First-principles data

formula & symmetry & functional & remark & result & measured \\
\hline
cubanite (CuFe2S3) & - & r2SCAN0 & - & elastic tensor component C33 107 GPa; elastic tensor component C44 24.2 GPa; elastic tensor component C66 19.0 GPa & - \\
defect stannite HgIn2Te4 & - & RPBE & of the electrons alone, at long wavelengths & refractive index (RI) 3.24; optical anisotropy Δn 0.0508 & - \\
LiClO4 & Pnma & r²SCAN & - & V/N 12 Å³ per atom & volume 12.05 Å³/atom (diffraction) \\
rutile tin(IV) oxide & P42/mnm, No. 136 & DFT-LDA & - & isotropic modulus of rigidity 92.8 GPa; orientation-averaged Young's modulus 242 GPa; Poisson's ratio (polycrystalline average) 0.306; elastic tensor component C11 248 GPa; elastic tensor component C12 179 GPa; elastic tensor component C13 156 GPa & shear modulus 101.7 GPa, Young's modulus 233 GPa, Poisson's ratio 0.29 (298 K), C11 261.7 GPa (single crystal), C12 177.2 GPa (cassiterite (rutile structure), 298 K), C13 155.5 GPa (cassiterite (rutile structure), 298 K) \\
LaPO4 & P21/c & rev-vdW-DF2 & - & V/N 13 Å³ per atom & volume 12.66 Å³/atom (diffraction) \\
spinel zinc gallium oxide & Fd-3m, No. 227 & B3LYP & - & formation energy -1.9 eV atom⁻¹ & - \\
Ag2MoI4O14 & C2/c, No. 15 & GGA-PBE & - & formation energy -0.6 eV atom⁻¹ & - \\
gadolinium ferroborate (GdFe3(BO3)4) & R32, No. 155 & HSE & - & K0 182 GPa & - \\